Tl2CO3 in No. 193 / MACE-MPA-0 (machine-learned potential) / elastic stiffness coefficient c11: 37.45 GPa / elastic stiffness coefficient c12: 44.90 GPa / elastic stiffness coefficient c13: 25.07 GPa / elastic stiffness coefficient c33: 44.22 GPa / elastic stiffness coefficient c44: 7.73 GPa
K2PbSnO3 in No. 5, biaxially strained by +2% in the (001) plane, cell otherwise fixed / PBEsol / ΔE vs. the undeformed cell: 2.288 meV/atom / average in-plane stress (σ_xx + σ_yy)/2 (tensile > 0): 1.054 GPa
β-Zr / LDA (VWN) / electronic density of states near the Fermi level (within about 0.2 eV): 1.837 states/eV per atom / mean Fermi speed: 4.028 10⁵ m/s
InN in No. 216, biaxially strained by -3% in the (001) plane, cell otherwise fixed / PET-OMat-S (machine-learned potential) (remark: without LO-TO splitting) / highest optical phonon frequency at Γ: 488 cm-1; vs experiment: InN (F-43m): highest zone-centre phonon = 457 cm⁻¹ (film, Raman scattering)
Na6ZnSn2 in C2/m / r²SCAN / atomic volume: 27.8 Å³ per atom; vs experiment: volume = 28.26 Å³/atom (293 K, diffraction)
K2As2SnS6 in No. 147 / HSE06@PBE / theoretical band gap: 2.01 eV; vs experiment: band gap = 1.89 eV (powder, diffuse reflectance)
RuCoNi2 in No. 216, at the lattice parameters of MnCoNi2 / PBEsol / mean Fermi speed: 1.588 10⁵ m/s / spin polarization near E_F: 6.99 % / highest spin moment of any atom: 1.569 μ_B
PtCoO2 delafossite / PBEsol / mean Fermi speed: 5.983 10⁵ m/s
PtAu7 in No. 225 / PBE / atomic volume: 17.6 Å³ per atom
HfLu in P-6m2, on the lattice of HfZr / PBE / theoretical band gap: 0.00 eV
TaVS2Se2, sheet, at the lattice parameters of TaNbS2Se2 / PBEsol / vacuum work function: 5.13 eV
HfTi3C2N2 in Pmm2, +3% uniaxial strain along [010], other dimensions held / PET-OMAD-S (machine-learned potential) / ΔE vs. the undeformed cell: 14.82 meV/atom / uniaxial stress σ (positive in tension): 14.65 GPa
Ta2O5 in No. 59 / PBE (remark: doubtful: it includes the strain energy of another functional's geometry) / E_form: -2.80 eV/atom; vs experiment: Ta2O5 (phase not stated): formation enthalpy = -2040 kJ/mol (298 K)
ordered Ta0.5Nb0.5Ru3 in No. 123, (100) in-plane biaxial strain of -0.75% / PBEsol / cell length c: 7.621 Å / density ρ: 12.87 g/cm³ / mean nearest-neighbour distance: 2.701 Å / smallest first-neighbour distance of ruthenium: 2.701 Å / longest Ru bond length in the first coordination shell: 2.730 Å / strain along the (100) plane normal: 0.824 %
CdHgAsBr in R3m, -2.4% uniaxial strain along [0001] / PET-OMat-S+D3(BJ) (machine-learned potential) / ΔE vs. the undeformed cell: 2.302 meV/atom / uniaxial stress σ (positive in tension): -0.987 GPa
WS2, sheet, biaxially strained in plane by +1% / PBEsol / lowest optical phonon frequency at Γ (imaginary shown as negative): 292.5 cm-1